Simulation summary

Formula	Space group	Case	experiment	Method	Remark	Result
Hf2RuNi	P4/mmm	(001) biaxial strain, ε = +1%	-	DFT (PBEsol)	-	a 3.201 Å; length of lattice vector c 6.311 Å; density 13.27 g/cm^3; average distance from each atom to its closest neighbor 2.751 Å; minimum first-shell distance around Ru 2.774 Å; longest Ru bond length in the first coordination shell 2.774 Å
TiMo2Si2C5	R3m	+1.5% uniaxial deformation along [1-100]	-	DFT (PBE)	-	a 3.210 Å; length of lattice vector c 40.75 Å; density 4.927 g/cm^3; average distance from each atom to its closest neighbor 1.948 Å; minimum first-shell distance around Ti 1.984 Å; longest Ti bond length in the first coordination shell 2.120 Å
CoNi3Si8	Cmmm	-	-	DFT (PBEsol)	-	a 7.571 Å; cell parameter along the b axis 10.70 Å; length of lattice vector c 3.790 Å; density 4.974 g/cm^3; average distance from each atom to its closest neighbor 2.301 Å; minimum first-shell distance around Ni 2.312 Å
Mn2CoNi	Pmmm	under 12 GPa	-	DFT (PBE)	-	a 2.451 Å; cell parameter along the b axis 3.506 Å; length of lattice vector c 4.903 Å; density 8.966 g/cm^3; average distance from each atom to its closest neighbor 2.434 Å; minimum first-shell distance around Ni 2.451 Å
WMo3Te8	Imm2	(010) biaxial strain, ε = -1%	-	rev-vdW-DF2	-	a 3.500 Å; cell parameter along the b axis 28.28 Å; length of lattice vector c 6.062 Å; density 8.261 g/cm^3; average distance from each atom to its closest neighbor 2.726 Å; minimum first-shell distance around Te 2.725 Å
rutile MnF2	-	-	a = 4.873, c = 3.31 Å (rutile), density 3.922 g/cm³ (rutile, 298 K, X-ray density)	DFT (PBEsol)	-	a 4.852 Å; length of lattice vector c 3.277 Å; density 4.000 g/cm^3; average distance from each atom to its closest neighbor 2.080 Å
NbCr2RuCN	Pm	(001) biaxial strain, ε = -1%	-	DFT (PBE)	-	a 6.056 Å; cell parameter along the b axis 3.052 Å; length of lattice vector c 7.159 Å; density 8.133 g/cm^3; average distance from each atom to its closest neighbor 1.977 Å; minimum first-shell distance around Cr 1.829 Å
CdZn2S3	P3m1	-1.2% uniaxial deformation along [1-100]	-	r2SCAN meta-GGA	-	a 3.877 Å; length of lattice vector c 19.46 Å; density 4.409 g/cm^3; average distance from each atom to its closest neighbor 2.358 Å; minimum first-shell distance around S 2.318 Å; longest S bond length in the first coordination shell 2.529 Å
MgZnSn2O6	R3	(0001) biaxial strain, ε = +1.2%	-	DFT (PBEsol)	-	a 5.355 Å; length of lattice vector c 13.96 Å; density 6.078 g/cm^3; average distance from each atom to its closest neighbor 2.049 Å; minimum first-shell distance around Zn 2.044 Å; longest Zn bond length in the first coordination shell 2.044 Å
rock-salt SrSe	-	under 2 GPa	SrSe (Fm-3m) at ambient pressure: density 4.54 g/cm³; SrSe (cF8, Fm-3m) at ambient pressure: a = 6.23 Å	r2SCAN meta-GGA	-	a 6.193 Å; density 4.659 g/cm^3; average distance from each atom to its closest neighbor 3.096 Å; minimum first-shell distance around Se 3.096 Å; longest Se bond length in the first coordination shell 3.096 Å; relative volume change -3.995 %
GeSi9	R3m	-	-	DFT (PBE)	-	a 3.885 Å; length of lattice vector c 47.56 Å; density 2.608 g/cm^3; average distance from each atom to its closest neighbor 2.371 Å; minimum first-shell distance around Ge 2.394 Å; longest Ge bond length in the first coordination shell 2.423 Å
Bi2Sb4Se2Te7	Cm	(100) biaxial strain, ε = -3%	-	PBE+D3(BJ)	-	a 22.70 Å; cell parameter along the b axis 4.128 Å; length of lattice vector c 9.888 Å; density 7.281 g/cm^3; average distance from each atom to its closest neighbor 2.959 Å; minimum first-shell distance around Sb 2.819 Å
Pr7Ni5In6Ge3	P-6	-	-	DFT (PBE)	-	a 11.49 Å; length of lattice vector c 4.180 Å
β-NaFeO2-type ZnGeN2	-	(001) biaxial strain, ε = +1.5%	ZnGeN2 (ordered orthorhombic, wurtzite-derived, Pna21): a = 6.45, b = 5.462, c = 5.193 Å (powder X-ray diffraction, on the paper's own axes)	DFT (PBEsol)	-	a 5.541 Å; cell parameter along the b axis 6.516 Å; length of lattice vector c 5.157 Å; density 5.922 g/cm^3; average distance from each atom to its closest neighbor 1.921 Å; minimum first-shell distance around Ge 1.878 Å
VMn2Rh3Ge3	Ima2	-	-	DFT (PBE)	-	a 7.190 Å; cell parameter along the b axis 11.20 Å; length of lattice vector c 6.593 Å
Na5LiS6	Amm2	-	-	DFT (PBE)	-	a 5.317 Å; cell parameter along the b axis 13.13 Å; length of lattice vector c 7.578 Å; density 1.973 g/cm^3; average distance from each atom to its closest neighbor 2.499 Å
CdPbSSe	R3m	-	-	DFT (PBEsol)	-	a 4.076 Å; length of lattice vector c 19.92 Å; density 7.486 g/cm^3; average distance from each atom to its closest neighbor 2.815 Å; minimum first-shell distance around Pb 2.959 Å; longest Pb bond length in the first coordination shell 3.008 Å
perovskite YCrO3	-	(100) biaxial strain, ε = +2%	YCrO3 (orthorhombic distorted perovskite, Pnma): a = 5.512, b = 7.535, c = 5.246 Å (ceramic, 300 K, Pnma setting, powder XRD, on the paper's own axes); unstrained YCrO3 (Pnma): density 5780 kg/m³	r2SCAN meta-GGA	not the ground state	a 5.450 Å; cell parameter along the b axis 7.704 Å; length of lattice vector c 5.351 Å; density 5.584 g/cm^3; average distance from each atom to its closest neighbor 2.053 Å; minimum first-shell distance around Y 2.253 Å
Li4NiPdAs4	C2/m	-	-	DFT (PBEsol)	-	a 12.58 Å; cell parameter along the b axis 5.364 Å; length of lattice vector c 5.051 Å; density 4.799 g/cm^3; average distance from each atom to its closest neighbor 2.516 Å; β (conventional cell) 91.02 °
Li2Pt7Pd7	Cm	(010) biaxial strain, ε = +1.6%	-	DFT (PBE)	-	a 9.750 Å; cell parameter along the b axis 5.457 Å; length of lattice vector c 9.742 Å; density 14.42 g/cm^3; average distance from each atom to its closest neighbor 2.725 Å; minimum first-shell distance around Li 2.728 Å
CsCl-type CoAl	-	under 10 GPa	CoAl (β, cP2, Pm-3m) at ambient pressure: a = 2.87 Å; CoAl (B2, Pm-3m) at ambient pressure: density 6.14 g/cm³ (from lattice parameters)	DFT (PBE)	-	a 2.804 Å; density 6.472 g/cm^3; average distance from each atom to its closest neighbor 2.428 Å; minimum first-shell distance around Co 2.428 Å; longest Co bond length in the first coordination shell 2.428 Å; relative volume change -4.889 %
AgCo2BiO4	P4/nmm	-	-	PBE+U	-	a 7.287 Å; length of lattice vector c 4.748 Å
ErGa3	Pm-3m	-	a = 4.211 Å (diffraction)	DFT (PBEsol)	-	a 4.164 Å; density 8.659 g/cm^3; average distance from each atom to its closest neighbor 2.944 Å; minimum first-shell distance around Ga 2.944 Å; longest Ga bond length in the first coordination shell 2.944 Å
FeNbO2F2	Imma	-	-	PBE+U	-	a 5.519 Å; cell parameter along the b axis 10.31 Å; length of lattice vector c 5.257 Å